Simulation summary

rhombohedral CoSr₂Ge [#160] (with the lattice vectors of Sr₂IrGe) was studied in MACE-MPA-0 (machine-learned potential), where its shear modulus (Hill average) equals 10.59 GPa, its Young's modulus (Hill average) equals 26.23 GPa, its elastic constant C11 equals 38.38 GPa, its elastic constant C12 equals 5.75 GPa, its elastic constant C13 equals 7.59 GPa and its elastic constant C33 equals 32.08 GPa.

Within r²SCAN, tetragonal ZnPt₃V₂ [#123] (-1.6% (110) biaxial strain) is found to have a density of states within about 0.2 eV of the Fermi level of 0.565 states/eV per atom, an energy relative to the unstrained cell of 7.346 meV/atom and a mean in-plane stress, positive in tension of -5.502 GPa.

cubic In₄Ir [#229] was studied in optB88-vdW, where its calculated band gap equals 0.00 eV.

tetragonal Bi₄Sr₄K₂RbCs [#107] was studied in MN15-L, where its onset of strong absorption (10 per μm) equals 1.661 eV, its reflectance at 589 nm equals 42.63 %, its refractive index at 589 nm equals 4.015, its extinction coefficient at 589 nm equals 1.687, its refractive index at 193 nm equals 0.896 and its extinction coefficient at 193 nm equals 0.872.

trigonal Bi₂SrO₆ [#162] was studied in GW (G0W0@r2SCAN), where its calculated band gap equals 2.92 eV. In the lab, it shows an optical gap of 2.0 eV (diffuse reflectance).

Within PBEsol+DMFT, monoclinic Sn₆Ru₅Co [#12] (+1.2% (001) biaxial strain) is found to have a largest lasting moment of a d shell in the paramagnet of 0.980 μB, a largest instantaneous moment of a d shell of 1.572 μB and a mass enhancement of the quasiparticles of 1.853.

Within GGA-PBEsol, beta′-AgZn [Pm-3m] is found to have a density of states within about 0.2 eV of the Fermi level of 0.242 states/eV per atom and a mean Fermi velocity of 14.67 10⁵ m/s.

Within HSE, triclinic ordered Ta₁.₅Nb₀.₅O₅ [#1] (under uniaxial strain of -3% in the [100] direction) is found to have a calculated band gap of 4.34 eV.

CdIn2SiO6 [R3] (+4.5% uniaxial strain along [0001], other dimensions held) was studied in rMS-RPBEl (remark: doubtful), where its hole mass (harmonic mean over directions) equals 2.406 m_e.

Within r²SCAN, rhombohedral Pb₇S₂SeTe₄ [#160] is found to have a density of 7.910 g/cm³, a mean distance to the nearest neighbour of 3.123 Å, a lattice constant a of 4.471 Å and a lattice constant c of 76.54 Å.

rhombohedral InB₃Al₄N₈ [#160] was studied in PET-OMat-S (machine-learned potential), where its formation energy equals -0.78 eV per atom.

cubic GaPtZrLi [#216] was studied in r²SCAN, where its formation energy equals -0.94 eV per atom.

AuNCO [Cmcm] was studied in r2SCAN+rVV10, where its volume equals 15.1 Å³ per atom.

tetragonal PdLu₂BaO₅ [#127] (with the lattice vectors of BaLa₂PdO₅) was studied in Hartree-Fock, where its onset of strong absorption (10 per μm) equals 13.72 eV, its reflectance at 589 nm equals 5.929 %, its refractive index at 589 nm equals 1.644, its extinction coefficient at 589 nm equals 0.000, its refractive index at 193 nm equals 1.697 and its extinction coefficient at 193 nm equals 0.000.

rhombohedral LiGeP [#160] was studied in HSE, where its calculated band gap equals 0.81 eV.

Within HSE, La3LuSc2O9 [P3m1] is found to have a calculated smallest direct gap of 4.464 eV.

tetragonal ordered FeSn₀.₈Si₀.₂ [#123] was studied in rev-vdW-DF2 (remark: doubtful: it includes the strain energy of another functional's geometry), where its formation energy equals 0.15 eV per atom.

Within GGA-PBEsol, kesterite-type SnZnCu₂Se₄ (under uniaxial strain of -1% in the [100] direction) is found to have a volume of 22.7 Å³ per atom. Experimentally, unstrained SnZnCu2Se4 (I-42m) has a volume of 22.93 Å³/atom (diffraction).

monoclinic FeCaCl₅ [#15] was studied in GGA-PBEsol (remark: not the ground state), where its largest spin moment on one atom equals 3.848 μB.

CuB2GeO6 [R-3] was studied in r²SCAN, where its magnetic moment equals 0.10 μB per atom.

Within evGW0@r2SCAN, rhombohedral Bi₆O₈Se [#148] is found to have a calculated smallest direct gap of 3.097 eV and a median energy of the optical transitions of 5.932 eV.

Within GFN1-xTB (tight binding), Pb6HgSTe6 [R3m] is found to have a volume of 28.5 Å³ per atom.

Within TPSS, tetragonal CuPdZr₂ [#123] is found to have a density of states within about 0.2 eV of the Fermi level of 1.118 states/eV per atom and a mean Fermi velocity of 3.186 10⁵ m/s.

Within GGA-PBEsol, orthorhombic ZrPbO₃ [#38] ([100], [010] shear strain component = +1.5%) is found to have a hole mass (harmonic mean over directions) of 0.574 m_e, an energy relative to the unstrained cell of 0.686 meV/atom and a shear stress of 1.014 GPa.

brookite (TiO₂) ([001], [100] shear strain component = +3.6%) was studied in RS-DDH, where its calculated band gap equals 3.69 eV. Measurements on unstrained TiO2 (brookite, Pbca) find a band gap of 3.0 eV.

Within GAM, monoclinic FeS₂I [#12] (+1.5% (001) biaxial strain) is found to have a magnetic moment of 0.00 μB per atom.

Within DFT-LDA, trigonal GaInAg₂Se₄ [#164] is found to have a density of states within about 0.2 eV of the Fermi level of 0.098 states/eV per atom.

trigonal Al₃Ga₂InAs₆ [#156] was studied in GGA-PBEsol (remark: doubtful: the gap is so narrow that the bands may be inverted), where its hole mass (harmonic mean over directions) equals 0.146 m_e.

triclinic Ni₄Ge [#2] was studied in GGA-PBEsol, where its density equals 9.376 g/cm³, its mean distance to the nearest neighbour equals 2.408 Å, its lattice constant a equals 4.287 Å, its lattice constant b equals 4.958 Å, its lattice constant c equals 5.692 Å and its mean distance from the Ni site to its 12 nearest neighbours equals 2.488 Å.

Ca2CrO3I [P4/nmm] was studied in r2SCAN+rVV10, where its elastic constant C33 equals 51.52 GPa, its elastic constant C44 equals 19.58 GPa, its largest spin moment on one atom equals 2.414 μB, its orbital moment of the most magnetic element equals -0.021 μB and its Poisson's ratio (Hill average) equals 0.233.

Within DFT-LDA, triclinic PdCo₂Se₄ [#1] (P1 configuration) (remark: doubtful: it includes the strain energy of another functional's geometry) is found to have a formation energy of -0.22 eV per atom.

trigonal IrCdCsCl₆ [#149] was studied in HSE (remark: doubtful: it includes the strain energy of another functional's geometry), where its formation energy equals -1.21 eV per atom.